First-principles data

HSE06 gives Sb$_3$ScTe$_6$ (space group R-3m, rhombohedral) a theoretical minimum direct band gap of 1.10 eV.

HSE06 predicts that Ba$_2$CaH$_6$ (space group Cmce, orthorhombic) has a theoretical minimum direct band gap of 3.40 eV.

HSE06 gives inverse spinel cadmium orthostannate (space group P4$_1$22, tetragonal) a theoretical minimum direct band gap of 2.16 eV and a theoretical SOC-corrected band gap of 2.15 eV.

HSE06 gives BaBAsO5 (space group P3121) a theoretical minimum direct band gap of 5.82 eV.

r2SCAN+U predicts that Ba$_2$O$_6$ScW (space group R-3m, rhombohedral) has a theoretical minimum direct band gap of 1.27 eV.

HSE06 gives K$_2$NbO$_6$Ta (space group Amm2, orthorhombic) a theoretical minimum direct band gap of 3.88 eV, a theoretical SOC-corrected band gap of 3.58 eV, a density of 5.80 g/cm³ and a formation energy with respect to competing phases of 2 meV atom⁻¹. When KTa0.5Nb0.5O3 (alloy) is measured, the band gap is 3.6 eV.

HSE06 gives AgAlCl$_6$Ni (space group R3, rhombohedral) a theoretical minimum direct band gap of 3.73 eV and a theoretical SOC-corrected band gap of 3.68 eV.

HSE06 predicts that InTe (indium monotelluride) (space group P6$_3$/mmc, hexagonal) has a theoretical minimum direct band gap of 1.13 eV and a theoretical SOC-corrected band gap of 1.01 eV. Measurements on InTe (P63/mmc) find a band gap of 2.1 eV (film, 1 layer, scanning tunnelling spectroscopy).

HSE06 gives MgB$_2$O$_4$ (magnesium metaborate) (space group I-4, tetragonal) a theoretical minimum direct band gap of 8.89 eV, a density of 3.16 g/cm³ and a formation energy with respect to competing phases of 48 meV atom⁻¹.

HSE06 predicts that AlCa$_2$GaO$_5$ (space group Ima2, orthorhombic) has a theoretical minimum direct band gap of 4.48 eV and a theoretical SOC-corrected band gap of 4.48 eV.

HSE06 gives Ba$_2$O$_5$SiSr (space group I4/mcm, tetragonal) a theoretical minimum direct band gap of 4.94 eV, a density of 5.40 g/cm³ and a formation energy with respect to competing phases of 85 meV atom⁻¹.

r2SCAN+U gives WMo2O6 (space group P42/mnm) a theoretical minimum direct band gap of 1.74 eV.

HSE06 gives ordered In$_{0.25}$Al$_{0.75}$Sb (space group Pmc2$_1$, orthorhombic) a theoretical minimum direct band gap of 1.28 eV.

HSE06 gives O$_5$SbTa (space group P2$_1$/c, monoclinic) a theoretical minimum direct band gap of 2.68 eV, a theoretical SOC-corrected band gap of 2.69 eV, a density of 7.72 g/cm³ and a formation energy with respect to competing phases of 15 meV atom⁻¹.

HSE06 gives alpha-arsenic(II) sulfide a theoretical minimum direct band gap of 2.55 eV.

HSE06 predicts that As$_4$Si$_3$Te$_{12}$ (space group I-43d, cubic) has a theoretical minimum direct band gap of 2.26 eV.